Relaxed structures from a DFT study of InP (F-43m) with Tl on 1.56% of the In sites (3.1×10²⁰ cm⁻³); periodic array of neutral dopants, at the undoped r2SCAN+rVV10 lattice

They can include metastable forms, forms that only their symmetry keeps from distorting, and reference structures, such as a clean host or a free molecule. Many lattices were held, and may come from another functional.

A doped cell (63 In, 64 P and 1 Tl atoms), relaxed in r2SCAN on the undoped crystal's lattice:
128
Lattice="0 11.7714 11.7714 11.7714 0 11.7714 11.7714 11.7714 0" pbc="T T T"
Tl 0 0 0
In 5.886 5.886 0.002
P 1.497 1.497 1.497
P 4.418 4.418 1.474
P 7.353 7.353 1.474
P 10.274 10.274 1.497
In 5.887 2.944 2.944
In 2.944 5.887 2.944
In 8.827 5.884 2.944
In 5.884 8.827 2.944
P 4.418 1.474 4.418
P 1.474 4.418 4.418
P 7.356 4.415 4.415
P 4.415 7.356 4.415
P 10.297 7.353 4.418
P 7.353 10.297 4.418
P 13.243 10.3 4.416
P 10.3 13.243 4.416
In 5.886 0.002 5.886
In 2.944 2.944 5.887
In 8.827 2.944 5.884
In 0.002 5.886 5.886
In 5.886 5.886 5.886
In 11.769 5.886 5.886
In 2.944 8.827 5.884
In 8.827 8.827 5.887
In 14.715 8.828 5.887
In 5.886 11.769 5.886
In 11.771 11.771 5.887
In 8.828 14.715 5.887
P 7.353 1.474 7.353
P 4.415 4.415 7.356
P 10.297 4.418 7.353
P 1.474 7.353 7.353
P 7.356 7.356 7.356
P 13.242 7.356 7.356
P 4.418 10.297 7.353
P 10.299 10.299 7.357
P 16.186 10.301 7.356
P 7.356 13.242 7.356
P 13.243 13.243 7.357
P 10.301 16.186 7.356
In 5.884 2.944 8.827
In 2.944 5.884 8.827
In 8.827 5.887 8.827
In 14.715 5.887 8.828
In 5.887 8.827 8.827
In 11.771 8.828 8.828
In 17.656 8.828 8.828
In 8.828 11.771 8.828
In 14.714 11.771 8.828
In 5.887 14.715 8.828
In 11.771 14.714 8.828
In 8.828 17.656 8.828
P 10.274 1.497 10.274
P 7.353 4.418 10.297
P 13.243 4.416 10.3
P 4.418 7.353 10.297
P 10.299 7.357 10.299
P 16.186 7.356 10.301
P 1.497 10.274 10.274
P 7.357 10.299 10.299
P 13.243 10.3 10.3
P 19.127 10.3 10.3
P 4.416 13.243 10.3
P 10.3 13.243 10.3
P 16.186 13.243 10.299
P 7.356 16.186 10.301
P 13.243 16.186 10.299
P 10.3 19.127 10.3
In 5.886 5.886 11.769
In 11.771 5.887 11.771
In 8.828 8.828 11.771
In 14.714 8.828 11.771
In 5.887 11.771 11.771
In 11.771 11.771 11.771
In 17.656 11.771 11.771
In 8.828 14.714 11.771
In 14.714 14.714 11.771
In 20.593 14.721 11.774
In 11.771 17.656 11.771
In 14.721 20.593 11.774
P 10.3 4.416 13.243
P 7.356 7.356 13.242
P 13.243 7.357 13.243
P 4.416 10.3 13.243
P 10.3 10.3 13.243
P 16.186 10.299 13.243
P 7.357 13.243 13.243
P 13.243 13.243 13.243
P 19.127 13.243 13.243
P 10.299 16.186 13.243
P 16.186 16.186 13.242
P 13.243 19.127 13.243
In 8.828 5.887 14.715
In 5.887 8.828 14.715
In 11.771 8.828 14.714
In 8.828 11.771 14.714
In 14.714 11.771 14.714
In 20.593 11.774 14.721
In 11.771 14.714 14.714
In 17.656 14.715 14.715
In 23.54 14.721 14.721
In 14.715 17.656 14.715
In 11.774 20.593 14.721
In 14.721 23.54 14.721
P 10.301 7.356 16.186
P 7.356 10.301 16.186
P 13.243 10.299 16.186
P 10.299 13.243 16.186
P 16.186 13.242 16.186
P 13.242 16.186 16.186
P 19.129 16.186 16.186
P 16.186 19.129 16.186
In 8.828 8.828 17.656
In 11.771 11.771 17.656
In 14.715 14.715 17.656
In 17.657 17.657 17.657
P 10.3 10.3 19.127
P 13.243 13.243 19.127
P 16.186 16.186 19.129
P 19.129 19.129 19.129
In 14.721 11.774 20.593
In 11.774 14.721 20.593
In 23.54 20.593 20.593
In 20.593 23.54 20.593
In 14.721 14.721 23.54
In 20.593 20.593 23.54
